First-principles data

Q: What does r2SCAN meta-GGA give for the (010) surface of calcium fluoride (CaF2) (space group Pmc21) (film 16.7 angstroms in thickness)?
A: The E_vac − E_VBM is 8.3 eV.
Experimentally, CaF2 (Fm-3m) has an ionisation energy of 11.96 eV (printed as work function, Fermi energy plus half the gap).

Q: What does vdW-DF2 give for the (11-20) surface of A-La2O3 (film 7.8 angstroms in thickness)?
A: The E_vac − E_VBM is 4.0 eV.

Task: estimate the HSE06@PBE result for the (11-20) surface of Pb2SSe (space group R-3m) (film 8.6 angstroms in thickness).
Answer: E_vac − E_VBM 5.2 eV

Task: estimate the HSE06@PBE result for the (110) surface of cubic GaP (film 7.8 angstroms in thickness).
Answer: E_vac − E_VBM 5.8 eV
In experiments on it, the ionisation energy is 6.01 eV ((110) face).

Task: estimate the rev-vdW-DF2 result for a film with its surfaces parallel to the (110) planes of As2Cd2O7 (thickness of about 11 Å, with substitution of the outermost O by Se).
Answer: E_vac − E_VBM 6.5 eV

Task: estimate the DFT (PBEsol) result for the (11-20) surface of Al2CS (space group R3m) (film 6.8 angstroms in thickness).
Answer: E_vac − E_VBM 4.2 eV

Task: estimate the PW91 result for the (0001) surface of Sc2O3 (space group P-3m1) (16.6 Å film).
Answer: E_vac − E_VBM 7.0 eV

Q: What does HSEsol give for the (001) surface of tin germanide (SnGe5) (space group C2/m) (10.7 Å slab, dangling bonds saturated with H)?
A: The E_vac − E_VBM is 5.0 eV.

Task: estimate the HSE06@PBE result for the (100) surface of SeTe4Zn5 (space group I-4) (film 4.7 angstroms in thickness).
Answer: E_vac − E_VBM 6.1 eV

Task: estimate the DFT (PBE) result for the (001) surface of scandium aluminum nitride (Sc2AlN3) (space group Immm) (film 18.3 angstroms in thickness).
Answer: E_vac − E_VBM 3.3 eV

Q: What does RPBE give for the (11-20) surface of MgZnSSe (space group P3m1) (6.1 Å film)?
A: The E_vac − E_VBM is 5.9 eV.

Q: What does HSE06 hybrid DFT give for the (101) surface of tetragonal PtS (film 15.1 angstroms in thickness)?
A: The E_vac − E_VBM is 6.1 eV.

Q: What does HSE06 hybrid DFT give for a film with its surfaces parallel to the (100) planes of O2Si (thickness: approx. 8 Å)?
A: The E_vac − E_VBM is 9.4 eV.

Q: What does DFT (PBE) give for a 2D form of S2Sb2Se (remark: doubtful)?
A: The E_vac − E_VBM is 5.3 eV.

Task: estimate the DFT-LDA result for the (11-20) surface of magnesium cadmium zinc oxide (MgCdZn2O4) (space group P3m1) (film 6.5 angstroms in thickness).
Answer: E_vac − E_VBM 6.2 eV

Task: estimate the HSE06@PBE result for a 2D form of CaF2I2Sn (space group P4mm) (thickness 1 layer) (remark: doubtful).
Answer: E_vac − E_VBM 6.5 eV

Q: What does rVV10 give for a 2D form of tin platinum sulfide (SnPt2S6) (space group P-31m) (2-layer stack)?
A: The E_vac − E_VBM is 6.3 eV.

Task: estimate the DFT-LDA result for a 2D form of hafnium zirconium sulfide (HfZrS4) (space group C2/m) (thickness 1 layer).
Answer: E_vac − E_VBM 6.6 eV

Task: estimate the DFT (PBE) result for the (11-20) surface of Pb3Sn2S2Se3 (space group R-3m) (8.6 Å film).
Answer: E_vac − E_VBM 4.6 eV

Q: What does HSE06@PBE give for the (100) surface of BGeLiO4 (space group I-4) (film 4.6 angstroms in thickness)?
A: The E_vac − E_VBM is 8.3 eV.

Task: estimate the optB88-vdW result for the (110) surface of F6Rb2Si (space group Fm-3m) (film 9.1 angstroms in thickness).
Answer: E_vac − E_VBM 8.1 eV

Q: What does HSE06@PBE give for a 2D form of alpha-OPb (4-layer stack)?
A: The E_vac − E_VBM is 4.8 eV.

Q: What does HSE06@PBE give for the (11-20) surface of InAlN2 (space group P3m1) (6.6 Å film)?
A: The E_vac − E_VBM is 6.2 eV.

Q: What does PBE+D3(BJ) give for a 2D form of 1T-HfS2 (space group P-3m1) (5-layer stack)?
A: The E_vac − E_VBM is 6.2 eV.